crystal  symmetry  system  theory  remark  top optical phonon [cm-1]  experimental value
indium monoselenide  I4/mcm  -  DFT-LDA  without LO-TO splitting  236  InSe (gamma (layered), R3m): highest zone-centre phonon 227 cm⁻¹ (Raman)
Al2S3  R-3c  -  DFT (PBEsol)  without LO-TO splitting  411  -
B1 vanadium monocarbide  -  at 3 GPa  DFT-LDA  without LO-TO splitting  595  -
ordered Hf$_{0.5}$Zr$_{0.5}$C  P4/mmm  -3.6% uniaxial strain along [001]  DFT (PBEsol)  without LO-TO splitting  634  -
ordered W$_{0.5}$Mo$_{0.5}$Co$_{3}$  P4/mmm  -  SevenNet-0 (machine-learned potential)  without LO-TO splitting  262  -
ScInAl2N4  P-42m  -  PET-OMAD-S+D3(BJ) (machine-learned potential)  without LO-TO splitting  672  -
titania  P6$_{2}$22  on the lattice of GeO2  PET-OMat-S (machine-learned potential)  without LO-TO splitting  1093  unstrained TiO2 (rutile, P42/mnm): highest zone-centre phonon 826 cm⁻¹ (Raman-active B2g mode)
caesium arsenide  Fm-3m  at 2 GPa  DFT-LDA  without LO-TO splitting  106  -
zinc-blende cadmium(II) oxide  -  -  SCAN  without LO-TO splitting  335  CdO (rocksalt, Fm-3m): highest zone-centre phonon 262 cm⁻¹ (infrared measurements)
Ta4Al3Ru  Im-3m  -  DFT (PBEsol)  without LO-TO splitting  321  -
Mg$_{2}$Cd$_{4}$HgSe$_{7}$  R3m  -  PET-MAD-S 1.6 (machine-learned potential)  without LO-TO splitting  318  -
B1 sodium bromide  -  -1.2% biaxial strain in the (001) plane  AM05  without LO-TO splitting  137  NaBr (Fm-3m): highest zone-centre phonon 135 cm⁻¹ (film, far-infrared transmission)
RhCo$_{2}$  P-3m1  -  PET-OMat-S (machine-learned potential)  without LO-TO splitting  269  -
lead zirconium oxide  P4mm  +2% biaxial strain in the (001) plane, other dimensions held  PET-MAD-S 1.6 (machine-learned potential)  without LO-TO splitting  529  -
h-ScN  P63/mmc  -1% uniaxial strain along [0001]  DFT (PBEsol)  without LO-TO splitting  512  ScN (Fm-3m): highest zone-centre phonon 340.7 cm⁻¹ (film, spectroscopic ellipsometry)
tetragonal barium titanium oxide  -  +1% uniaxial strain along [100]  r2SCAN meta-GGA  without LO-TO splitting  545  unstrained BaTiO3 (P4mm): highest zone-centre phonon 519 cm⁻¹ (polycrystal, Raman)
Au$_{2}$AlSn  P-6m2  -2.25% uniaxial strain along [0001]  PET-OMat-S (machine-learned potential)  without LO-TO splitting  188  -
Au$_{3}$Bi  Fm-3m  -  r2SCAN meta-GGA  without LO-TO splitting  72  -
Sc$_{2}$AlGaN$_{4}$  Pmmm  -  r2SCAN meta-GGA  without LO-TO splitting  720  -
PbSrZrSnO$_{6}$  F-43m  -  SevenNet-0 (machine-learned potential)  without LO-TO splitting  780  -
TlInSSe  R3m  -  AM05  without LO-TO splitting  223  -
Ag$_{2}$CoAl  Fm-3m  -  MACE-MPA-0 (machine-learned potential)  without LO-TO splitting  238  -
TiMoS$_{4}$  Pm  -  GFN1-xTB (tight binding)  without LO-TO splitting  366  -
YLuO$_{3}$  R-3c  -  DFT (PBEsol)  without LO-TO splitting  652  -
WSSe  -  2D form, -2% biaxial strain in its plane  DFT (PBEsol)  without LO-TO splitting  427  -
FeCoPt  Imm2  -  SevenNet-l3i5 (machine-learned potential)  doubtful: it relaxed to a cell whose proportions differ from the given one's by over 8%; without LO-TO splitting  243  -
niobium phosphide  I4$_{1}$md  +1.5% biaxial strain in the (100) plane  PET-MAD-S 1.6 (machine-learned potential)  without LO-TO splitting  351  unstrained NbP (non-centrosymmetric body-centred tetragonal (NbAs type), I41md): highest zone-centre phonon 389.2 cm⁻¹ (single crystal, 300 K, polarized micro-Raman)
Fe$_{4}$CoPd$_{5}$  P4/mmm  -  EAM (force field)  without LO-TO splitting  249  -
Os$_{4}$AlGaO$_{8}$  F-43m  -  PET-OMat-S (machine-learned potential)  without LO-TO splitting  589  -
BaSnHf$_{2}$O$_{6}$  P4/mmm  -  MACE-MPA-0 (machine-learned potential)  without LO-TO splitting  741  -
SnZrSi2O8  P3m1  -  rigid-ion Morse (force field)  without LO-TO splitting  1165  -
WC-type niobium mononitride  -  -  PET-OMAD-S (machine-learned potential)  without LO-TO splitting  540  -